DFT results

| formula | space group | case | functional | remark | result | measured |
|---|---|---|---|---|---|---|
| SrMoPO2 | P4/mmm, tetragonal | - | r2SCAN+rVV10 | - | density of states within about 0.2 eV of the Fermi level 0.305 states/eV per atom | - |
| ScAgIn2 | Fm-3m, cubic | - | MS0 | - | formation energy -0.28 eV/atom | - |
| BiVSe4 | Pnna, orthorhombic | - | r²SCAN | - | net magnetic moment 0.11 μB/atom | - |
| SrVAsO6 | P312 | - | LDA | doubtful: it includes the strain energy of another functional's geometry | formation energy -2.50 eV/atom | - |
| Ti6Ga2C | I4/mmm, tetragonal | lattice fixed to that of V6Ga2C | r²SCAN | - | density of states within about 0.2 eV of the Fermi level 0.881 states/eV per atom | - |
| Hg2PoTe | P4/mmm, tetragonal | under uniaxial strain of +1% in the [110] direction | r²SCAN | - | mean transverse strain -0.254 % | - |
| C6H9N5Pd | P-1, triclinic | under 8 GPa | r2SCAN+D3(BJ) | doubtful | hole mass (harmonic mean over directions) 2.064 m_e | - |
| Sc2Si3 | Immm, orthorhombic | - | PBEsol | - | formation energy -0.75 eV/atom | - |
| Nb3Mn5Co3Al | P3m1, trigonal | - | vdW-DF-cx | doubtful: it includes the strain energy of another functional's geometry | formation energy -0.26 eV/atom | - |
| Ag2GeS3 | Cm, monoclinic | - | PBEsol | - | volume 22.0 Å³/atom | Ag2GeS3 (Cmc21): volume = 22.06 Å³/atom (diffraction) |
| Ga2Al5Sb7 | R3m, rhombohedral | (0001) biaxial strain, ε = +1% | SevenNet-l3i5 (machine-learned potential) | - | energy relative to the unstrained cell 1.365 meV/atom; mean in-plane stress, positive in tension 0.721 GPa | - |
| HfTiAu8Zn6 | Cmmm, orthorhombic | uniaxially strained by +2.4% along [100], zero transverse strain | r²SCAN | - | mean distance to the nearest neighbour 2.765 Å; shortest distance from Au to its first shell of neighbours 2.736 Å; longest distance from Au to its first shell of neighbours 3.362 Å | - |
| SO3 (sulfur(VI) oxide) | Cmcm, orthorhombic | - | HSE06+D3 | - | lattice constant a 5.603 Å; lattice constant b 9.583 Å; lattice constant c 5.752 Å; density 1.722 g/cm³; mean distance to the nearest neighbour 1.406 Å | SO3 (γ, Pna21): density = 2.29 g/cm³ |
| TiRuAl | Amm2, orthorhombic | - | PET-OMAD-S (machine-learned potential) | - | lowest optical phonon at the zone centre (negative if imaginary) -45.52 cm⁻¹ | - |
| LuAlH6 | R-3m, rhombohedral | - | rev-vdW-DF2 | - | mean electron effective mass 0.28 m_e | - |
| Y2IrNi3 | R-3m | - | WC | - | density of states within about 0.2 eV of the Fermi level 0.929 states/eV per atom | - |
| InBiSe2 | R3m, rhombohedral | under uniaxial strain of +1.5% in the [1-100] direction | rVV10 | - | calculated smallest direct gap 0.288 eV | - |
| MgPb2Zn3Te6 | P3m1 | on the lattice of MgHg2Zn3Te6 | PBEsol | doubtful: the gap is so narrow that the bands may be inverted | mean electron effective mass 0.18 m_e | - |
| La3LuSc2O9 | P3m1 | -3% biaxial strain in the (0001) plane | HSE06+BSE | - | refractive index at 589 nm with excitons 2.185 | - |
| Ba2CuO2F | R-3m | - | r2SCAN+rVV10 | - | calculated band gap 2.44 eV | - |
| Zr2Hf2C3N | R-3m, rhombohedral | - | SCAN+rVV10 | - | volume 12.4 Å³/atom | - |
| C8H10N14O4 | P-1, triclinic | +2% (001) biaxial strain, out-of-plane dimension fixed | HSE06+D3 | - | mean distance to the nearest neighbour 1.176 Å; shortest distance from H to its first shell of neighbours 1.015 Å; longest distance from H to its first shell of neighbours 1.084 Å | - |
| C12H6N2O2S2 | P21/c | at 4 GPa | HSE06+D3(BJ) | doubtful | mean electron effective mass 1.67 m_e | - |
| Ru6Al2GaB6 | C2/m, monoclinic | - | PBEsol | - | formation energy -0.33 eV/atom | - |
| Sr2ScCuO6 | Fm-3m, cubic | lattice fixed to that of Sr2ScAuO6 | PBEsol+DMFT | - | largest lasting moment of a d shell in the paramagnet 0.009 μB; largest instantaneous moment of a d shell 0.948 μB | - |
| MoPd3 | P6_3/mmc, hexagonal | - | HSE06 | - | lowest optical phonon at the zone centre (negative if imaginary) 93.19 cm⁻¹ | - |
| K2NiF4-type dicalcium germanate | - | - | HSE06 | - | volume 11.7 Å³/atom | Ca2GeO4 (Pnma): volume = 14.46 Å³/atom (295 K, diffraction) |
| ZrGeO4 (zirconium orthogermanate) | C2/m, monoclinic | - | HSE06 | - | onset of strong absorption (10 per μm) 6.291 eV; reflectance at 589 nm 9.499 %; refractive index at 589 nm 1.891; extinction coefficient at 589 nm 0.000; refractive index at 193 nm 2.511; extinction coefficient at 193 nm 0.223 | - |
| Mn3Pd5 | P2/m, monoclinic | - | MACE-MPA-0 (machine-learned potential) | - | volume 15.4 Å³/atom | - |
| MgTe (magnesium telluride) | R-3m, rhombohedral | - | HSE12s | - | mean electron effective mass 0.38 m_e | - |
| FeCoPtNi | P2/m, monoclinic | (100) biaxial strain, ε = +2% | PBEsol | - | net magnetic moment 1.37 μB/atom | unstrained Fe0.25Co0.25Ni0.25Pt0.25 (alloy, Fm-3m): saturation moment per atom = 1.464 μB (magnetization isotherm at 50 K) |
| AgIn6Sb | P4/mmm, tetragonal | - | MS0 | doubtful: it includes the strain energy of another functional's geometry | formation energy 0.05 eV/atom | - |